Sr3(AsO4)2 (space group R-3m) by HSE06 -> calculated minimum direct band gap 6.21 eV
Sr2Sc2B4O11 (space group P-1) by HSE06 -> calculated minimum direct band gap 5.97 eV
reidite (ZrSiO4) (space group I41/a) by r²SCAN -> calculated minimum direct band gap 4.83 eV
Zn2In2Se5 (space group Pm) by r²SCAN+rVV10 -> calculated minimum direct band gap 1.35 eV
MgB4O7 (space group Ama2) by HSE06 -> calculated minimum direct band gap 9.15 eV
orthorhombic WO2 by r²SCAN -> calculated minimum direct band gap 0.85 eV
ZrOTe (space group P4/nmm) by HSE06 -> calculated minimum direct band gap 1.50 eV
PbCuO2 (space group Imma) by HSE06 -> calculated minimum direct band gap 2.60 eV, calculated electronic band gap Eg with SOC included 2.04 eV
CrTiMoO6 (space group P-421m) by r²SCAN+U -> calculated minimum direct band gap 1.32 eV
AgMg2(PO4)2 (space group P-1) by HSE06 -> calculated minimum direct band gap 2.33 eV
SiSeF8 (space group P-3) by r²SCAN+rVV10 -> calculated minimum direct band gap 6.16 eV
Cu2MgSnS4 (space group I-4) by HSE06 -> calculated minimum direct band gap 1.54 eV; vs measured: Cu2MgSnS4 (I-4): band gap 1.55 eV (film, optical absorption)
Ba4As2Te (space group Pnma) by HSE06 -> calculated minimum direct band gap 1.69 eV
Cu3(AsO4)2 (space group P-1) by r²SCAN+U -> calculated minimum direct band gap 2.26 eV
Sr2AuSb (space group Fm-3m) by HSE06 -> calculated minimum direct band gap 0.98 eV
AlGeSe (space group P63mc) by HSE06 -> calculated minimum direct band gap 1.43 eV, calculated electronic band gap Eg with SOC included 1.25 eV